When a (100) film of NiSi (about 8 Å thick, with Al for the outermost Si) is calculated with LDA, the vacuum work function is 4.18 eV.
When CHf2N2Ti(001) in I4/mmm, no. 139 (t_film = 13.7 Å) is calculated with r2SCAN+SOC, the E_surf is 1.16 J/m2.
When the Mo_W defect (site 2 of 2) in NbS8TaW2 in P1, no. 1 (1 out of 4) is calculated with PBE+D3(BJ), the unit-cell parameter a is 3.232 Å, the b is 5.609 Å, the c is 12.39 Å, the ⟨d_NN⟩ (dopant site, 6-fold coordination) is 2.421 Å and the per-atom volume change ΔV/V_0 is -0.062 %.
When alpha-quartz BeF2(0001) in P3_121, no. 152 (t_film = 8.7 Å) is calculated with PBE, the ionization energy is 8.92 eV.
When a nanosheet of N2PbSi in P3m1, no. 156 (2L) is calculated with PBE+D3(BJ), the mean nearest-neighbor separation is 1.891 Å, the height difference Δz between the highest and lowest atoms is 10.74 Å and the average layer spacing d_avg is 7.234 Å.
We ran PBE on FeMnNiPd(100) in Ama2, no. 40 (t_film = 4.3 Å) and found that its calculated energy band gap is 0.00 eV.
When the neutral V_Mo defect (next to 4 S and 2 Se) in a sheet of Mo2S2Se4W (27 atoms per supercell, pure elements as reference) is calculated with PET-OMat-S (machine-learned potential), the E_f is 5.50 eV.
We ran r2SCAN on the neutral V_Nb defect in N3Nb2Ta in P-6m2, no. 187 (24-atom supercell at +1.5% (0001) epitaxial strain) and found that its N(E) within ~0.4 eV of E_F is 0.262 states/eV per atom.
We ran PBE+D3(BJ) on a nanosheet of GaInSSe in R3m, no. 160 (4L) and found that its mean nearest-neighbor separation is 2.508 Å, its height difference Δz between the highest and lowest atoms is 29.02 Å and its average layer spacing d_avg is 8.002 Å.
When a sheet of SnSSe in C2/m (2 layers) is calculated with PBEsol+D3(BJ), the average electron effective mass is 0.32 m0.
We ran r2SCAN on CrMo2(110) in I4/mmm, no. 139 (t_film = 10.9 Å) (remark: doubtful) and found that its vacuum work function is 4.55 eV.
When the neutral O_i defect in wurtzite TeZn (36-atom cell, Te-rich growth conditions) is calculated with PBEsol, the E_f is -0.40 eV.
When Cu3Au-type MnPt3 is calculated with PBE, the average volume per atom is 15.2 Å³ per atom. Measurements on it find a volume of 14.83 Å³/atom (diffraction).
When Au3Bi2PtSn2 in P3m1, no. 156 is calculated with PBE, the enthalpy of formation is -0.18 eV atom⁻¹.
When the neutral v_V defect (site 1 of 2) in NbO8V2W in Cmm2, no. 35 (24-atom supercell) is calculated with PBEsol, the N(E) within ~0.4 eV of E_F is 0.380 states/eV per atom, the spin polarization near the Fermi level is 64.64 %, the total spin magnetic moment of the cell is 4.972 μB and the largest on-site spin moment is 1.454 μB.
We ran rev-vdW-DF2 on GaGe2SbTe5 in P3m1, no. 156 and found that its unit-cell parameter a is 4.200 Å and its c is 16.66 Å.
We ran PBE on Cd3Hg3SSe2Te3 in Cm, no. 8 and found that its enthalpy of formation is -0.39 eV atom⁻¹.
We ran r2SCAN on the (110) surface of Hf2Ni3Si4 in Cmce (4.8 Å film) and found that its N(E) within ~0.2 eV of E_F is 0.472 states/eV per atom.
When Nb2O15Ta4 in Cm, no. 8 is calculated with PBEsol, the enthalpy of formation is -2.82 eV atom⁻¹.
We ran PET-OMAD-S (machine-learned potential) on AlN in F-43m and found that its average volume per atom is 10.5 Å³ per atom. In the lab, AlN (P63mc) shows a volume of 10.43 Å³/atom (diffraction).
When Mo3N4Nb in P-6m2, no. 187 is calculated with PBEsol, the N(E) within ~0.4 eV of E_F is 0.352 states/eV per atom.
We ran PBE on LiNbO3-type MgO3Si(11-20) (t_film = 4.9 Å) and found that its mean nearest-neighbor separation is 1.791 Å, its vertical distance between the film's topmost and bottommost nuclei is 4.159 Å and its minimum atomic pair distance r_min is 1.661 Å.
When C3In2N6 in R-3c, no. 167 is calculated with PBEsol, the ρ is 3.738 g/cm³, the mean nearest-neighbor separation is 1.406 Å, the unit-cell parameter a is 6.098 Å, the c is 28.95 Å and the mean In–neighbor distance (6 nearest neighbors) is 2.236 Å.
We ran PBEsol on a (110) thin film of N2OSi2 (slab thickness of about 9 Å) and found that its CBM depth below vacuum is 3.13 eV.